compound, symmetry, case, method, remark, result, experiment
Cu3Au-type PaIr3, -, +2.4% biaxial strain in the (001) plane, DFT-PBEsol, -, lowest optical phonon at the zone centre (negative if imaginary) 116.6 cm⁻¹, -
SrCaTiSnO6, P4mm, -, hybrid DFT (HSE06), -, calculated band gap 3.24 eV, -
ordered Sn0.5Ge0.5Te, Pm, -, rVV10, -, energy of formation -0.18 eV/atom, -
CdCl2-type nickel(II) chloride, -, -, r2SCAN+rVV10, doubtful, mean electron mass 1.73 m_e, -
NiCoAl2 intermetallic, P4/mmm, -, DFT-PBE, -, density 5.988 g/cm³; mean distance to the nearest neighbour 2.484 Å; lattice constant a 2.892 Å; lattice constant c 5.689 Å; mean distance from the Ni site to its 14 nearest neighbours 2.665 Å, -
PdNi intermetallic, Pm-3m, -, SevenNet-l3i5 (machine-learned potential), without LO-TO splitting, top optical phonon 224 cm-1, -
In2Ga2NAs3, R3m, -, DFT-PBE, -, volume 23.1 Å³/atom, -
α-GeSe, Pnma, -1% biaxial strain in the (100) plane, rVV10, -, volume 24.7 Å³/atom, unstrained GeSe (Pnma): volume 22.91 Å³/atom (diffraction)